LaPt (Cmcm) by r²SCAN → B0 90 GPa
tetragonal SrCuF₄ (I4/mcm) by r²SCAN → B0 74 GPa
Nb2V10Au3Hg (Pmmm) by PBEsol → B0 194 GPa
monoclinic Na₂NiSiO₄ (P2/m) by r²SCAN → B0 146 GPa
hexagonal Co₂ZnGe (P6̄m2) by r²SCAN → B0 151 GPa
monoclinic La₁₅Ni₈O₃₂ (Cm) by r²SCAN → B0 149 GPa
Ru8Si7As (Pm-3m) by r²SCAN → B0 272 GPa
C38-type MnAlGe by PBEsol → B0 136 GPa
trigonal K₂TiF₆ (P3̄m1) by r2SCAN+U → B0 34 GPa
trigonal Hf₄CrFeAl₆ (P3̄m1) by r²SCAN → B0 126 GPa
B2 CoGa (Pm-3m) by r²SCAN → B0 186 GPa
rhombohedral Y₃ScP₄ (R3̄m) by r²SCAN → B0 92 GPa
tetragonal VRh (I4₁/amd) by r²SCAN → B0 226 GPa
tetragonal Ti₅GeSb₂ (I4/mcm) by r²SCAN → B0 130 GPa
orthorhombic SrFeO(BO₃) (Pnma) by r2SCAN+U+rVV10 → B0 126 GPa
monoclinic Ti₅Mn₈ (Cm) by r²SCAN → B0 72 GPa
cubic AlN (Pa3̄) by r²SCAN → B0 195 GPa; vs measured: AlN (wurtzite, P63mc): bulk modulus 211 GPa
hexagonal CoFe₂Sc₂O₇ (P6₃mc) by r2SCAN+U → B0 183 GPa
LaAlO3 (C2/c) by r²SCAN → B0 120 GPa; vs measured: LaAlO3 (R-3c): bulk modulus 195.8 GPa (average of Carpenter et al.'s measured elastic constants)
orthorhombic Rb₇Cu₆O₁₃ (Cmcm) by r2SCAN+U → B0 27 GPa
monoclinic Co₂Fe₆V₃O₁₆(PO₄) (C2) by r2SCAN+U → B0 130 GPa
orthorhombic Mg₅Ni₂O₈ (Immm) by r2SCAN+U → B0 161 GPa
tetragonal TaAs (I4₁md) by r²SCAN → B0 188 GPa
monoclinic Ca₄VO₅ (C2/m) by r²SCAN → B0 125 GPa
rhombohedral Na₃Mg₃Hf₆Ta₂N₁₄ (R3) by PBEsol → B0 199 GPa
LiSi2N3 (Cc) by r²SCAN → B0 178 GPa
orthorhombic Sc₂Ir₅AlB₂ (Pmmm) by r²SCAN → B0 232 GPa
tetragonal Fe₂Ru₃Al (P4/mmm) by r²SCAN → B0 234 GPa
tetragonal Ca₂PbTe₃ (P4/nmm) by r2SCAN+rVV10 → B0 43 GPa
monoclinic MoTeSe (Cm) by r2SCAN+rVV10 → B0 43 GPa
monoclinic Zn₃TeO₆ (C2/c) by r²SCAN → B0 137 GPa
Ni3Ga3Sn4 (Im-3m) by r²SCAN → B0 92 GPa